Computed values

- anti-K2NiF4-type Ca4As2O: r2SCAN+rVV10 bulk elastic modulus 64 GPa
- Li3GaP2 (Cmce): a fit to the RPA's screening (on r2SCAN's bands) range-separation parameter μ 1.18 Å⁻¹
- YVO3 (#62): r²SCAN volume per atom 11.2 Å³ per atom; vs experiment: volume = 11.14 Å³/atom (diffraction)
- MgGe2Se5 (P2221): r2SCAN+rVV10 magnetization M 0.00 Bohr magnetons per atom
- L21 Ir2MnGa: r²SCAN shear modulus μ 94 GPa, Young's modulus E 248 GPa
- HfNbNi2 (#2): r²SCAN volume per atom 15.0 Å³ per atom
- LaMnGa3 (Pm-3m), double counting: fixed, bands: pbesol, kelvin: 600: PBEsol+DMFT at 600 K with a fixed double counting magnetic-ion contribution to the states at the poorer edge of the DMFT gap (0 if there is no gap or a wide band sets it) 0.00 %
- MnTaNb2S6 (#1): r2SCAN+rVV10 magnetization M 0.00 Bohr magnetons per atom
- ordered Zr0.5Ti0.5Mn2 (#160), double counting: fixed, bands: r2scan, kelvin: 600: r2SCAN+DMFT at 600 K with a fixed double counting magnetic-ion contribution to the states at the poorer edge of the DMFT gap (0 if there is no gap or a wide band sets it) 0.00 %
- Sc4ZrN2 (#12): r²SCAN maximum on-site magnetic moment 0.33 Bohr magnetons, magnetic energy difference ΔE = E_other − E_FM (lowest-energy other order) -6 meV per magnetic atom
- Rh3V2O10 (#136): r2SCAN+rVV10 volume per atom 10.0 Å³ per atom
- La2NiInO6 (P-1): r2SCAN+U calculated band gap 0.73 eV
- Mg3Co2 (#213), (100) facet: r²SCAN work function 3.65 eV
- FeOsO4 (#109): r2SCAN+U shear modulus μ 94 GPa, Young's modulus E 248 GPa
- SbI2Cl (#2): r2SCAN+rVV10 formation enthalpy -0.57 eV per atom
- NbNiSi (Cmcm): r²SCAN shear modulus μ 135 GPa, Young's modulus E 339 GPa